GGA-PBEsol run on MnP-type palladium monogermanide (No. 62) finished: volume = 16 Å³/atom; vs observed: volume = 15.75 Å³/atom (diffraction)
PBE+D3(BJ) run on rhombohedral bromide of Millon's base (Hg2NBr) (No. 160), external pressure of 8 GPa finished: lowest optical phonon at the zone centre (negative if imaginary) = 11.69 cm⁻¹
r²SCAN run on triclinic Sr5NiV4O14 (No. 1) finished: largest spin moment on one atom = 1.660 μB
PET-OMat-S (machine-learned potential) run on orthorhombic Fe3NiB2 (No. 42), [001]–[100] shear strain: +3.38% finished: energy relative to the unstrained cell = 3.740 meV/atom, shear stress = 3.997 GPa
GGA-PBEsol run on monoclinic ordered Mg0.5Zn0.5S0.25Te0.75 (No. 6), +1.6% (001) biaxial strain finished: longest distance from Mg to its first shell of neighbours = 2.766 Å, strain normal to the (001) plane = -1.088 %
LAK run on tetragonal HfVO4 (No. 119) (remark: doubtful: it includes the strain energy of another functional's geometry) finished: energy relative to the P21/c structure = 33.24 meV/atom
LDA run on monoclinic Mg4CdNiO6 (No. 10) finished: density = 5.263 g/cm³, mean distance to the nearest neighbour = 2.077 Å, lattice constant a = 5.194 Å, lattice constant b = 2.999 Å, lattice constant c = 7.379 Å, β of the conventional cell = 90.18 °
HSE06@PBE run on tetragonal ordered In0.2Ga0.8As (No. 82) finished: calculated smallest direct gap = 0.961 eV; vs observed: In0.2Ga0.8As (alloy, F-43m): band gap = 1.13 eV (film, 300 K, direct; epitaxial single crystal on (100) GaAs, n = 1e17-1e18 cm-3, electroreflectance)
rev-vdW-DF2 run on ZrSn2S6 (C2/m), -2.25% biaxial strain in the (001) plane finished: calculated smallest direct gap = 1.131 eV
r²SCAN run on trigonal ordered MoS1.5Te0.5 (No. 156) (remark: doubtful: it includes the strain energy of another functional's geometry) finished: energy of formation = -0.7 eV/atom
GGA-PBE run on SiO2 (P6422), +2.4% uniaxial strain along [1-100], other dimensions held finished: energy relative to the unstrained cell = 4.655 meV/atom, uniaxial stress, positive in tension = 4.746 GPa
PBE+rVV10L run on monoclinic VSnSe4 (No. 10) finished: net moment = 0.0 μB/atom
LDA run on cubic Cs2LiIrC6N6 (No. 225), +3.6% (001) biaxial strain finished: volume = 19 Å³/atom; vs observed: unstrained Cs2LiIrC6N6 (Fm-3m): volume = 19.25 Å³/atom (diffraction)
GGA-PBE run on orthorhombic La3Sn4 (No. 63), [010] axis strained uniaxially by -0.75% finished: volume = 31 Å³/atom
EAM (force field) run on monoclinic PtNiCu2 (No. 12) finished: bulk modulus = 179 GPa
SevenNet-0 (machine-learned potential) run on rhombohedral NaH6TeO6F (No. 146) finished: volume = 10 Å³/atom
LDA run on tetragonal CoAl2 (No. 139) finished: lowest optical phonon at the zone centre (negative if imaginary) = 237.1 cm⁻¹
LDA run on tetragonal CsLaO2 (No. 99) finished: lattice constant a = 4.361 Å, density = 6.114 g/cm³, mean distance to the nearest neighbour = 2.410 Å
GGA-PBEsol run on hexagonal Ba3P (No. 193), external pressure of 4 GPa finished: volume = 34 Å³/atom
PET-OMat-S (machine-learned potential) run on hexagonal Zn4InGaO7 (No. 194), +2.4% (0001) biaxial strain finished: volume = 13 Å³/atom
GGA-PBE run on tetragonal PbVO2Se (No. 123) finished: net moment = 0.2 μB/atom
PET-OMAD-S (machine-learned potential) run on AlGa (Pnma) finished: volume = 18 Å³/atom
r²SCAN run on wurtzite cadmium sulfide, -1.5% (0001) biaxial strain finished: calculated band gap = 1.5 eV; vs observed: unstrained CdS (hexagonal, P63mc): band gap = 2.42 eV
r²SCAN run on orthorhombic RbTeSeO6 (No. 74) (remark: doubtful: it includes the strain energy of another functional's geometry) finished: energy of formation = -1.1 eV/atom
LDA run on MnCoSe (F-43m), on the lattice of MnCoTe finished: density of states within about 0.2 eV of the Fermi level = 0.751 states/eV per atom, mean Fermi velocity = 2.304 10⁵ m/s, spin polarisation near the Fermi level = 95.37 %, largest spin moment on one atom = 3.947 μB
PBE+D3(BJ) run on zinc-blende CdSe (F-43m) finished: bulk modulus = 50 GPa; vs observed: CdSe (wurtzite, P63mc): bulk modulus = 53 GPa
GGA-PBEsol run on orthorhombic ordered Ta0.5Nb0.5HfGe2 (No. 47), +1.2% (001) biaxial strain finished: lattice constant a = 3.793 Å, lattice constant b = 4.883 Å, lattice constant c = 7.565 Å, density = 10.92 g/cm³, mean distance to the nearest neighbour = 2.662 Å, shortest distance from Ge to its first shell of neighbours = 2.644 Å
LDA run on ordered MoS1.5Se0.5, isolated sheet (remark: doubtful) finished: hole mass (harmonic mean over directions) = 0.605 m_e
LDA run on tetragonal ordered Hf0.25Ti0.25Zr0.5O2 (No. 111), [001] axis strained uniaxially by -3% finished: energy relative to the unstrained cell = 11.13 meV/atom, uniaxial stress, positive in tension = -11.51 GPa
PET-OMat-S+D3(BJ) (machine-learned potential) run on CdCl2-type nickel chloride finished: lowest optical phonon at the zone centre (negative if imaginary) = 169.0 cm⁻¹
PBE+D3(BJ) run on TaHfS2Se2 (P3m1), on the lattice of TaMoS2Se2 finished: calculated band gap = 0.0 eV
GGA-PBE run on orthorhombic TaVO5 (No. 65) finished: volume = 18 Å³/atom; vs observed: TaVO5 (Pnma): volume = 16.19 Å³/atom (diffraction)